First-principles data

DFT (PBEsol) gives monoclinic NiMnPd₆S₈ in P2/m a cell volume per atom of 16.6 Å³ per atom. r2SCAN meta-GGA predicts that monoclinic Cd₂Ba₄AsP₃ in Cm has a cell volume per atom of 31.4 Å³ per atom. r2SCAN+rVV10 gives orthorhombic NiHf₃Ge₂ in Pnma a cell volume per atom of 17.5 Å³ per atom. EAM (force field) predicts that tetragonal NiPtCo₂ in I4/mmm has a cell volume per atom of 11.7 Å³ per atom. PET-OMAD-S (machine-learned potential) predicts that orthorhombic Al₂Pt₅Y in Fmmm has a cell volume per atom of 15.5 Å³ per atom. Experimentally, LuVO4 (I41/amd) has a volume of 12.80 Å³/atom (298 K, diffraction). CHGNet 0.3.0+D3(BJ) (machine-learned potential) gives scheelite-type lutetium vanadate a cell volume per atom of 11.4 Å³ per atom. r2SCAN meta-GGA gives monoclinic Al₃Ga₂Sb₄P in Cm a cell volume per atom of 27.3 Å³ per atom. r2SCAN meta-GGA gives triclinic Cd₄Mg₂TeSe₅ in P1 a cell volume per atom of 29.0 Å³ per atom. DFT (PBEsol) gives hexagonal Al₃PdMg₃Ge₂ in P-62m a cell volume per atom of 17.5 Å³ per atom. r2SCAN meta-GGA predicts that tetragonal PdMo₂V₃ in P4/mmm has a cell volume per atom of 14.3 Å³ per atom. r2SCAN meta-GGA predicts that tetragonal SnCdBeSiP₄ in I-4 has a cell volume per atom of 20.7 Å³ per atom. DFT (PBEsol) gives monoclinic Sn₄CuCo₃Ag₂Ni₆ in Cm a cell volume per atom of 13.4 Å³ per atom. DFT (PBEsol) gives tetragonal Ni₅Pt₂Rh in I4/mmm a cell volume per atom of 12.1 Å³ per atom. In experiments on AgInO2 (R-3m), the volume is 14.63 Å³/atom (diffraction). SevenNet-l3i5+D3(BJ) (machine-learned potential) gives delafossite silver indium oxide a cell volume per atom of 15.1 Å³ per atom. PET-MAD-S 1.6 (machine-learned potential) gives orthorhombic SnSc₄Se₃ in Cmmm a cell volume per atom of 21.8 Å³ per atom. DFT (PBEsol) gives HfZr3Se8 in P1 a cell volume per atom of 22.3 Å³ per atom. r2SCAN meta-GGA gives Sr4O3F2 in C2/m a cell volume per atom of 19.0 Å³ per atom. r2SCAN meta-GGA predicts that hexagonal HgCaO₂ in P6₃/mmc has a cell volume per atom of 17.2 Å³ per atom. r2SCAN meta-GGA predicts that tetragonal Al₂Pt₃CuRu in I4mm has a cell volume per atom of 14.3 Å³ per atom. r2SCAN meta-GGA predicts that tetragonal Ra₂GeO₄ in I4/mmm has a cell volume per atom of 16.0 Å³ per atom. HSE12s gives orthorhombic PtTi₂SiGe in Pmc2₁ a cell volume per atom of 15.0 Å³ per atom. PET-OMAD-S (machine-learned potential) predicts that orthorhombic Ba₄TeSI₂ in Cmmm has a cell volume per atom of 37.6 Å³ per atom. PET-MAD-S 1.6 (machine-learned potential) gives Sc6IrAs2 in P-62m a cell volume per atom of 20.1 Å³ per atom. r2SCAN meta-GGA predicts that orthorhombic AgKF₂ in Pmma has a cell volume per atom of 16.3 Å³ per atom.